Calculated properties

r²SCAN+rVV10 run on tetragonal lithium magnesium selenide Li2MgSe2 (space group #137), neutral Mg vacancy, Mg-rich regime finished: formation energy = 5.55 eV
r²SCAN run on monoclinic copper niobium oxide CuNbO3 (space group #12) finished: calculated least direct gap = 1.27 eV [measured: smallest direct gap = 2.09 eV (powder, diffuse reflectance)]
HSE run on NaCd26Se26At (space group F-43m) finished: formation energy = -0.76 eV/atom
r²SCAN run on cubic Hf-Ni-Zn compound HfNi12Zn3 (space group #229) finished: formation energy = -0.20 eV/atom
r²SCAN+rVV10 run on rhombohedral cesium lanthanum telluride CsLaTe2 (space group #166) finished: bulk modulus = 28 GPa
r²SCAN run on monoclinic nickel platinum phosphide NiPtP6 (space group #12), He interstitial finished: binding energy of one added He atom = -0.10 eV, volume that one added He atom takes up = 0.6 Å³, change of the cell's net moment with one He atom added = 0.00 μB
HSE run on monoclinic gallium titanium oxide Ga2Ti2O7 (space group #14) finished: calculated band gap = 5.03 eV
r²SCAN run on orthorhombic manganese iron boride MnFeB2 (space group #26) finished: volume = 8.3 Å³/atom
r²SCAN+rVV10 run on rock-salt rubidium iodide finished: density = 3.62 g/cm³, energy above competing phases = -283 meV/atom, cohesive energy = 2.85 eV/atom [measured: density = 3.55 g/cm³ (cubic, 298 K), cohesive energy = 515 kJ/mol, or 2.67 eV per atom (heats of formation)]
r²SCAN run on monoclinic nickel copper zinc germanide NiCu10ZnGe4 (space group #11), (20-1) face, nonmagnetic calculation finished: surface energy = 1.01 J/m2
r²SCAN+U run on monoclinic Ba2Fe2GeO7 (space group #9) finished: shear modulus = 29 GPa, Young's modulus = 76 GPa
r²SCAN+rVV10 run on monoclinic silver sulfide Ag2S3 (space group #15) finished: magnetic moment = 0.00 μB/atom